First-principles data

Within DFT (PBEsol), Ta2BaSe2S4 (Cm) (under an applied pressure of 2 GPa) is found to have a volume of 26 Å³ per atom. VIrRhCo (Pmmm) was studied in DFT-LDA, where its volume equals 12 Å³ per atom. Within vdW-DF-cx, HgCd2SeTe2 (Imm2) is found to have a volume of 26 Å³ per atom. Within r2SCAN meta-GGA, rhombohedral Bi (R-3m) is found to have a volume of 37 Å³ per atom. Experiment gives Bi (R-3m) a volume of 35.07 Å³/atom (78 K, diffraction). Within DFT (PBEsol), AgGdMg2 (I4/mmm) (under an applied pressure of 1.5 GPa) is found to have a volume of 21 Å³ per atom. Within DFT-LDA, CO2 (Pnma) (under an applied pressure of 2 GPa) is found to have a volume of 11 Å³ per atom. Measurements on CO2 (Pa-3) at ambient pressure find a volume of 14.82 Å³/atom (150 K, diffraction). Within PET-OMat-S (machine-learned potential), V2KS2O (P4/mmm) is found to have a volume of 19 Å³ per atom. Ga3BP4 (I-42m) (Fmm2 atomic arrangement) was studied in DFT (PBEsol), where its volume equals 18 Å³ per atom. NbVCN (C2/m) was studied in MACE-MPA-0 (machine-learned potential), where its volume equals 10 Å³ per atom. Within PET-OMat-S (machine-learned potential), Pt5Cu2Al7 (Cmmm) is found to have a volume of 14 Å³ per atom. CeFeC2 (Cc) was studied in DFT (PBEsol), where its volume equals 12 Å³ per atom. Within SevenNet-l3i5 (machine-learned potential), Ga2PdCo2IrMn2 (P-4m2) (under an applied pressure of 2 GPa) is found to have a volume of 13 Å³ per atom.